{"compound": "Li2O", "space_group": "Fm-3m", "system": "(111) surface plane, 10.7-Å-thick slab", "expt.": "bulk Li2O (Fm-3m): optical gap = 6.6 eV (optical absorption)", "method": "HSE06@PBE", "theoretical band gap [eV]": 4.31}
{"compound": "GeBi2Te4", "space_group": "R-3m", "system": "free-standing 2D crystal, 1L nanosheet", "expt.": "bulk GeBi2Te4 (R-3m): band gap = 0.2 eV (0 K)", "method": "LDA", "theoretical band gap [eV]": 0.94}
{"compound": "W3S4Se2", "space_group": "Cm", "system": "free-standing 2D crystal, 1L nanosheet", "method": "PBE+D3(BJ)", "theoretical band gap [eV]": 1.85}
{"compound": "zircon-type HfSiO4", "system": "(110) surface plane, 4.7-Å-thick slab", "expt.": "bulk HfSiO4 (amorphous): band gap = 6.0 eV", "method": "HSE06@PBE", "theoretical band gap [eV]": 5.70}
{"compound": "InS", "space_group": "P-6m2", "system": "sheet, 1 layer", "expt.": "bulk InS (β, orthorhombic, Pnnm): band gap = 2.07 eV (indirect)", "method": "PBE0@PBE", "theoretical band gap [eV]": 3.41}
{"compound": "Sn3ZnO4", "space_group": "Pmm2", "system": "sheet, 2 layers", "method": "HSE06@PBE", "theoretical band gap [eV]": 1.71}
{"compound": "2H-MoTe2", "space_group": "P63/mmc", "system": "free-standing 2D crystal, 2-layer-thick film", "expt.": "MoTe2 (1H hexagonal monolayer, P63/mmc): band gap = 1.9 eV (monolayer, film, 9 K, scanning tunneling spectroscopy)", "method": "rSCAN", "theoretical band gap [eV]": 1.07}
{"compound": "orthorhombic MgGeN2", "space_group": "Pna21", "system": "(100) surface, 5.6 Å film", "expt.": "MgGeN2 (Pna21): band gap = 4.28 eV (film, optical transmittance)", "method": "PBE", "theoretical band gap [eV]": 1.45}
{"compound": "InAl3N4", "space_group": "P3m1", "method": "PBEsol", "theoretical band gap [eV]": 1.40}
{"compound": "TiCrN2", "space_group": "P-6", "method": "AM05", "theoretical band gap [eV]": 0.00}
{"compound": "Ge3Si", "space_group": "P63mc", "system": "(10-10) surface, 3.5 Å film, hydrogen-capped", "method": "r2SCAN+rVV10", "theoretical band gap [eV]": 1.89}
{"compound": "Ba2ZrHfO6", "space_group": "P4/mmm", "method": "HSE06", "theoretical band gap [eV]": 4.71}